First-principles data

compound; symmetry; system; theory; remark; result; measured
Zn5CdMgO7; R3m, no. 160; -; HSE06 hybrid DFT; doubtful: it includes the strain energy of another functional's geometry; formation energy per atom -1.62 eV per atom; -
zinc-blende SiGe; F-43m; +2% uniaxial strain along [001]; HSE06 hybrid DFT; -; theoretical electronic band gap 1.00 eV; Si0.5Ge0.5 (alloy, amorphous): optical gap = 1.45 eV (film, hydrogenated a-Si,Ge:H, about 50 at.% Ge, glow discharge, Tauc plot)
Rb2LiNiF6; Fm-3m; -; DFT (PBEsol); -; "electronic DOS in a window of about ±0.2 eV centered on the Fermi energy 0.441 states/eV per atom; spin polarization near E_F 100 %; largest atomic spin magnetic moment 0.782 Bohr magnetons"; -
MgSrS2O8; R-3, no. 148; -; DFT (PBEsol); -; "G_H 38.48 GPa; Young's modulus (Voigt–Reuss–Hill average) 95.40 GPa; elastic stiffness constant C11 126.9 GPa; elastic stiffness constant C12 39.21 GPa; elastic stiffness constant C13 38.02 GPa"; -
strontium sulphide; Pm-3m, no. 221; under 3 GPa pressure; AM05; -; theoretical electronic band gap 1.51 eV; SrS (face-centred cubic, Fm-3m) at ambient pressure: band gap = 4.3 eV
CuAl; Pm-3m; -; EAM (force field); -; average volume per atom 14.0 Å³ per atom; CuAl (C2/m): volume = 14.03 Å³/atom (diffraction)
ordered Sn0.3125Ge0.625Si0.0625; P3m1, no. 156; -; AM05; -; theoretical electronic band gap 0.00 eV; -
Na3Ba3Sb2Bi; P-62m, no. 189; -; PET-OMAD-S (machine-learned potential); -; average volume per atom 34.6 Å³ per atom; -
HfSnTeS3; -; sheet; r2SCAN meta-GGA; doubtful; vacuum work function 5.67 eV; -
GaIn6Sr2; P-3m1, no. 164; -; MACE-MPA-0 (machine-learned potential); -; "G_H 11.47 GPa; Young's modulus (Voigt–Reuss–Hill average) 30.79 GPa; elastic stiffness constant C11 46.65 GPa; elastic stiffness constant C12 24.13 GPa; elastic stiffness constant C13 25.60 GPa; elastic stiffness constant C33 49.10 GPa"; -
Mg3S2Se; Cc, no. 9; -; HSE06 hybrid DFT; -; formation energy per atom -1.50 eV per atom; -
Ir2AgCu3Al2; R3m; +1% biaxial strain in the (0001) plane; r2SCAN meta-GGA; -; average volume per atom 13.5 Å³ per atom; -
Ta2NbSiC4; P3m1, no. 156; -; HSE06 hybrid DFT; -; lowest optical phonon frequency at Γ (imaginary shown as negative) 71.01 cm⁻¹; -
A15 PdV3; -; +1.5% [111] uniaxial strain, lateral dimensions fixed; HSE06 hybrid DFT; -; "electronic DOS in a window of about ±0.2 eV centered on the Fermi energy 1.156 states/eV per atom; elastic strain energy 3.174 meV/atom; uniaxial stress σ (positive in tension) 4.694 GPa"; -
Bi4Ag2Au; C2/m, no. 12; at the lattice parameters of AuAg2Sn4; HSE12s; -; electronic DOS in a window of about ±0.2 eV centered on the Fermi energy 0.311 states/eV per atom; -
iron distannide; I4/mcm, no. 140; ε_biax = -0.8% in the (001) plane; DFT (PBEsol); -; perpendicular strain ε_⊥ along the (001) normal 0.426 %; -
Fe5Hf; F-43m, no. 216; -; DFT (PBEsol); without LO-TO splitting; highest Γ-point phonon frequency 424 cm⁻¹; -
digallium pentatelluride; Cmc2_1, no. 36; +1.6% [100] uniaxial strain, lateral dimensions fixed; r2SCANh; -; theoretical E_g^dir 1.378 eV; Ga2Te5 (I4/m): smallest direct gap = 1.36 eV (film, optical absorption corrected for scattering)
cesium trichlorovanadate(II); P6_3/mmc, no. 194; ε_biax = +0.5% in the (0001) plane; N12; doubtful: the run may have ended in a false, metastable or unconverged electronic or spin state; "largest atomic spin magnetic moment 1.948 Bohr magnetons; elastic strain energy -0.083 meV/atom; average of the two in-plane principal stresses (tension taken as positive) 0.188 GPa"; unstrained CsVCl3 (P63/mmc): ordered moment = 1.97 μB (for V, neutron diffraction)
Al3Ti9CN2; P-3m1, no. 164; -; HSE06 hybrid DFT; -; theoretical electronic band gap 0.00 eV; -
Ir4Al5Ge; Cmmm; -; LAK; doubtful: it includes the strain energy of another functional's geometry; formation energy per atom -0.64 eV per atom; -
Ni5V; C2/m, no. 12; -; MACE-MPA-0 (machine-learned potential); without LO-TO splitting; highest Γ-point phonon frequency 251 cm⁻¹; -
Rh2Ir3Cr; Amm2, no. 38; -; DFT (PBEsol); -; average volume per atom 13.4 Å³ per atom; -
Lu2Cu2S5; P42/m; -; HSE06 hybrid DFT; -; electronic DOS in a window of about ±0.4 eV centered on the Fermi energy 0.240 states/eV per atom; -
ordered HfPtS1.5Se2.5; P3m1, no. 156; under uniaxial strain of +1% in the [1-100] direction; rev-vdW-DF2; -; "elastic strain energy 0.812 meV/atom; uniaxial stress σ (positive in tension) 1.207 GPa"; -
Co4RuMnSc2C2; I4/mmm, no. 139; -; SOGGA; -; net spin moment 0.30 μB/atom; -
Cu2SnTe3; Imm2; at 3 GPa; HSE06 hybrid DFT; doubtful; theoretical electronic band gap 0.30 eV; -
ordered Hg0.4Zn0.6S0.2Se0.8; R3m, no. 160; -; MACE-MPA-0 (machine-learned potential); -; "G_H 19.10 GPa; Young's modulus (Voigt–Reuss–Hill average) 50.90 GPa; elastic stiffness constant C11 79.63 GPa; elastic stiffness constant C12 35.10 GPa; elastic stiffness constant C13 32.25 GPa; elastic stiffness constant C33 98.84 GPa"; -
Zr5TiN5; C2/m, no. 12; -; r2SCAN meta-GGA; -; "ρ 6.808 g/cc; mean distance to the closest neighbouring atom 2.215 angstrom; lattice constant a 10.12 angstrom; cell length b 4.569 angstrom; cell parameter along the c axis 6.400 angstrom; lattice angle β of the conventional cell 108.8 °"; -
InHgAs; C2/m, no. 12; -; WC; -; electronic DOS in a window of about ±0.2 eV centered on the Fermi energy 0.323 states/eV per atom; -
Al2Mo2Ti; P4/mbm, no. 127; ε_biax = -3.6% in the (110) plane; HSE06 hybrid DFT; -; theoretical electronic band gap 0.00 eV; -
Cd2As3I; C2/c; +1% biaxial strain in the (010) plane; r2SCAN meta-GGA; -; "lattice constant a 8.610 angstrom; cell length b 9.599 angstrom; cell parameter along the c axis 8.132 angstrom; ρ 5.793 g/cc; mean distance to the closest neighbouring atom 2.614 angstrom; minimum distance from Cd to its nearest neighbors 2.678 angstrom"; Cd2As3I (C2/c): a = 8.436, b = 9.594, c = 7.952 Å (diffraction structure refinement, on the paper's own axes)